First-principles data

Formula & Symmetry & Case & Theory & Remark & Result & experiment \\
\hline
BaPbHf2O6 & Amm2 & - & r2SCAN & without LO-TO splitting & top optical phonon 746 cm-1 & - \\
BaAl2HfO6 & P4/mmm & - & PET-OMat-S (machine-learned potential) & - & shear modulus (Hill average) 114.5 GPa; Young's modulus (Hill average) 285.4 GPa; elastic constant C11 301.9 GPa; elastic constant C12 166.8 GPa; elastic constant C13 108.5 GPa; elastic constant C33 318.4 GPa & - \\
chalcopyrite copper gallium selenide & I-42d & -1% strain applied along the [001] axis & PET-OMAD-S+D3(BJ) (machine-learned potential) & without LO-TO splitting & top optical phonon 254 cm-1 & unstrained CuGaSe2 (chalcopyrite, I-42d): highest zone-centre phonon = 273 cm⁻¹ (single crystal, E mode, Raman) \\
aluminium chloride & C2/m & - & PBE+D3(BJ) & - & lattice constant a 5.935 Å; lattice constant b 10.27 Å; lattice constant c 6.177 Å; density 2.475 g/cm³; mean distance to the nearest neighbour 2.329 Å; β of the conventional cell 108.2 ° & a = 5.914, b = 10.234, c = 6.148 Å (diffraction structure refinement, on the paper's own axes), density = 2.44 g/cm³ (given as relative density) \\
HfZr3Cu2 & P2/m & - & vdW-DF-cx & - & energy of formation -0.14 eV/atom & - \\
rock-salt lanthanum nitride & - & - & PBE & - & shear modulus (Hill average) 70.89 GPa; Young's modulus (Hill average) 178.3 GPa; elastic constant C11 209.2 GPa; elastic constant C12 79.22 GPa; elastic constant C44 75.12 GPa; Poisson's ratio (Hill average) 0.258 & - \\
Cd3Sn2MgS6 & P4mm & - & rVV10 & doubtful & density of states within about 0.4 eV of the Fermi level 0.128 states/eV per atom & - \\
Pb3Ge7 & R3m & - & PBEsol & - & density of states within about 0.2 eV of the Fermi level 0.154 states/eV per atom & - \\
Pb2Ge2Se3Te3 & Cm & +4.5% axial strain along [010] at fixed cross-section & PBE & - & density of states within about 0.2 eV of the Fermi level 0.547 states/eV per atom & - \\
K3ZnH5 & I4/mcm & - & PBE+D3 & - & calculated band gap 3.71 eV & - \\
CaH2O2 & P-3m1 & biaxial ε∥ = -1.5%, (0001) plane & GW (G₀W₀@LDA) & - & calculated smallest direct gap 7.081 eV & - \\
ScGaIn2O6 & R3 & +3.6% shear strain between [11-20] and [0001] & PBE & - & mean electron mass 0.28 m_e & - \\
Ta2V3Si & P63/mmc & - & PBEsol & - & lattice constant a 4.887 Å; lattice constant c 8.331 Å; density 10.46 g/cm³; mean distance to the nearest neighbour 2.571 Å & - \\
Sr3NCl3 & Pm-3m & - & PBEsol & - & energy of formation -1.84 eV/atom & - \\
VNb2CN2 & I4mm & - & PBE & - & density 7.362 g/cm³; mean distance to the nearest neighbour 2.116 Å; lattice constant a 3.098 Å; lattice constant c 13.01 Å; mean distance from the V site to its 6 nearest neighbours 2.165 Å & - \\
arsenic monoselenide & Fm-3m & at the lattice parameters of AsTe & MS2 & doubtful & density of states within about 0.2 eV of the Fermi level 0.791 states/eV per atom; mean Fermi velocity 10.95 10⁵ m/s & - \\